GGA-PBEsol gives NiAs-type chromium antimonide (space group P6₃/mmc) (ISPIN = 1) (remark: doubtful: it includes the strain energy of another functional's geometry) an energy referenced to the state obtained from a ferromagnetic (FM) initial guess of 261.0 meV per Cr atom.
DFT-LDA gives GaAlP2 (space group P3m1) (remark: without LO-TO splitting) a highest optical phonon frequency at Γ of 454 cm-1.
GFN1-xTB (tight binding) gives monoclinic ordered InP₀.₈₇₅As₀.₁₂₅ (space group Cm) (biaxially strained by -3% in the (010) plane, cell otherwise fixed) an E_strained − E_unstrained of 24.40 meV per atom and an average in-plane stress (σxx + σyy)/2 (tensile > 0) of -5.186 GPa.
AM05 predicts that Sr4IBr7 (space group Cm) has a volume of 40 Å³ per atom.
DFT-LDA gives Pb2TaSnO6 (space group P4/mmm) (on the lattice of Ca2TaSnO6) a D(E) averaged from about 0.2 eV below to about 0.2 eV above EF of 0.419 states/eV per atom.
GW (G0W0@PBE) gives antifluorite dimagnesium carbide a calculated band gap of 1.2 eV.
r²SCAN gives trigonal InCuI₄ (space group P3̄m1) a D(E) averaged from about 0.4 eV below to about 0.4 eV above EF of 0.774 states/eV per atom.
vdW-DF gives rhombohedral B₂Te₃ (space group R3̄c) a volume of 31 Å³ per atom.
PBE+U predicts that orthorhombic NiTlMnO₄ (space group Imma) has a highest spin moment of any atom of 3.890 Bohr magnetons.
PET-OMat-S+D3(BJ) (machine-learned potential) predicts that HfPtS4 (space group P2/m) has a ΔEf of -1.0 eV atom⁻¹.
r²SCAN gives trigonal W₄Ta₂CN₅ (space group P3m1) a ΔEf of -0.5 eV atom⁻¹.
BKS (force field) predicts that alpha-quartz silicon dioxide (space group P3₂21) has a volume of 13 Å³ per atom. In the lab, it shows a volume of 12.58 Å³/atom (298 K, diffraction).
GGA-PBEsol predicts that cubic PbZrO3 (space group Pm-3m) has a volume of 14 Å³ per atom. Measurements on PbZrO3 (Pbam) find a volume of 14.27 Å³/atom (100 K, diffraction).
GGA-PBE predicts that tetragonal WSeO₆ (space group P4mm) has a calculated minimum vertical band gap of 0.931 eV.
EAM (force field) predicts that hexagonal CuTi (space group P6̄m2) (biaxially strained by -2.4% in the (0001) plane, cell otherwise fixed) (remark: doubtful: it relaxed to a cell whose proportions differ from the given one's by over 8%) has a wavenumber of the lowest-lying optical phonon at the Brillouin zone centre (negative if imaginary) of 113.1 cm-1.
GGA-PBE gives trigonal MoCr₄CAs₄ (space group P3m1) a D(E) averaged from about 0.2 eV below to about 0.2 eV above EF of 0.714 states/eV per atom.
BLYP gives rhombohedral Pt₂LaSi (space group R3̄m) (+2% [112̄0] uniaxial strain) a volume of 22 Å³ per atom.
TPSS predicts that cubic AlFeY₂O₆ (space group Fm3̄m) has a total magnetic moment per atom of 0.1 μB per atom.
r²SCAN gives orthorhombic CdPb₃S₄ (space group Pmmm) (+1% (001) biaxial strain) an a of 4.152 angstrom, a lattice parameter b of 5.948 angstrom, a c lattice constant of 8.225 angstrom, a theoretical density of 7.049 g cm⁻³, an avg. NN distance rNN of 2.871 angstrom and a minimum first-shell distance around Cd of 2.792 angstrom.
GGA-PBE predicts that trigonal Al₆P₅As (space group P3m1) has a hole effective mass mh* harmonically averaged over directions of 0.390 m_e.
GGA-PBEsol predicts that VNbO4 (space group Cmmm) (+1% biaxial strain in the (010) plane) has a D(E) averaged from about 0.2 eV below to about 0.2 eV above EF of 0.582 states/eV per atom, a near-EF spin polarization of 83.54 %, a highest spin moment of any atom of 1.228 Bohr magnetons, an E_strained − E_unstrained of 3.544 meV per atom and an average in-plane stress (σxx + σyy)/2 (tensile > 0) of 5.253 GPa.
GGA-PBEsol predicts that tetragonal RuWTa₂ (space group P4/mmm) (+3% [110] uniaxial strain) has a wavenumber of the lowest-lying optical phonon at the Brillouin zone centre (negative if imaginary) of 87.44 cm-1.
rigid-ion Morse (force field) gives tetragonal ordered Sn₀.₅Ge₀.₅O₂ (space group I4̄m2) (+2.4% [001] uniaxial strain, lateral dimensions fixed) a wavenumber of the lowest-lying optical phonon at the Brillouin zone centre (negative if imaginary) of 190.3 cm-1.
PBE+D3(BJ) gives trigonal ordered ZrS₀.₅SeTe₀.₅ (space group P3m1) (fixed Mo₂SSe₂Te cell) (remark: doubtful) a D(E) averaged from about 0.4 eV below to about 0.4 eV above EF of 0.664 states/eV per atom.
DFT-LDA gives a sheet of SbVSe4 (+0.8% uniaxial strain in its plane, at right angles to a shortest lattice vector) a total magnetic moment per atom of 0.0 μB per atom.
PW91 gives hexagonal SnCdCu₂ (space group P6̄m2) (biaxially strained by +2.4% in the (112̄0) plane, cell otherwise fixed) a D(E) averaged from about 0.2 eV below to about 0.2 eV above EF of 0.478 states/eV per atom and an average Fermi velocity of 9.379 10⁵ m/s.
GGA-PBEsol gives Nb2AsP (space group Pc) (-0.5% uniaxial strain along [100]) an E_strained − E_unstrained of 0.547 meV per atom and a uniaxial tensile stress (negative in compression) of -1.895 GPa.
GGA-PBE gives Pt4NiAl5 (space group P3m1) (on the lattice of Pt4NiSi5) an avg. NN distance rNN of 2.476 angstrom and an average distance from the Al site to the atoms in its nearest-neighbour shell of 2.549 angstrom.
SevenNet-l3i5 (machine-learned potential) predicts that tetragonal PTO (space group P4mm) (remark: doubtful: it relaxed to a cell whose proportions differ from the given one's by over 8%) has a volume of 14 Å³ per atom. Experimentally, it has a volume of 12.63 Å³/atom (diffraction).
GGA-PBE predicts that Hf3CN2 (space group P6322) has a D(E) averaged from about 0.4 eV below to about 0.4 eV above EF of 0.273 states/eV per atom.
GGA-PBEsol predicts that Si2GeO6 (space group C222) (+1% biaxial strain in the (100) plane) has an a of 5.093 angstrom, a lattice parameter b of 9.135 angstrom, a c lattice constant of 5.724 angstrom, a theoretical density of 2.804 g cm⁻³, an avg. NN distance rNN of 1.633 angstrom and a minimum first-shell distance around Ge of 1.737 angstrom.
MACE-MPA-0 (machine-learned potential) gives InGaAl2S6 (space group R3) a B0 of 83 GPa.